Calculated properties

- V6PdPt [Pm-3, cubic]: OFR2 V/N 13.5 Å^3/atom
- Sb4Te3 [R-3m, rhombohedral], -1.5% (0001) biaxial strain: rev-vdW-DF2 V/N 31.8 Å^3/atom [expt.: unstrained Sb4Te3 (R-3m): volume = 31.50 Å³/atom (293 K, diffraction)]
- Fe2GaC [P-6m2, hexagonal], -2% (10-10) biaxial strain: PET-OMat-S (machine-learned potential) (remark: doubtful) V/N 10.5 Å^3/atom
- Sr3GeH2 [Cmcm, orthorhombic]: GGA-PBEsol V/N 24.6 Å^3/atom
- C12H4P2Se2 [P-1, triclinic], at p = 6 GPa: PET-MAD-S 1.6+D3(BJ) (machine-learned potential) V/N 10.9 Å^3/atom
- ordered CuGa0.5Al0.5S2 [I-4, tetragonal], -1.5% axial strain in the [110] direction: r²SCAN V/N 18.3 Å^3/atom
- Ba2ZrGeO6 [P4/mmm, tetragonal]: r²SCAN V/N 13.4 Å^3/atom
- AgCu2Ru5 [Cm, monoclinic]: r²SCAN V/N 13.5 Å^3/atom
- YPdGa [P-62m, hexagonal], -0.8% (0001) biaxial strain: r²SCAN-L V/N 19.6 Å^3/atom
- In3Al4AsBi6 [R3m, rhombohedral], +0.8% axial strain in the [0001] direction: PET-OMat-S+D3(BJ) (machine-learned potential) V/N 33.6 Å^3/atom
- H4NiO2F2 [C2/m]: rev-vdW-DF2 V/N 8.1 Å^3/atom
- HgP2 [P6_3/mmc, hexagonal], +1% (0001) biaxial strain: r²SCAN+D3(BJ) V/N 22.8 Å^3/atom